ZnMgO₂ in #156, +1.5% biaxial strain in the (0001) plane, other dimensions held; GW (G0W0 from PBE); theoretical lowest direct band-gap energy E_dir: 3.281 eV; vs experimental value: ZnMgO2 (alloy, P63mc): band gap 4.5 eV (film)
Al3InP4 in P-43m, +1% biaxial strain in the (001) plane; LDA; orientationally averaged effective hole mass (harmonic average): 0.358 m₀; elastic strain energy: 1.517 meV/atom; average of the two in-plane principal stresses (tension taken as positive): 1.157 GPa
TiSi3C4 in P3m1; SevenNet-0 (machine-learned potential); bulk modulus: 201 GPa
ZrSi₄C₅ in #160; PET-OMAD-S (machine-learned potential); formation energy from the elements: -0.1 eV/atom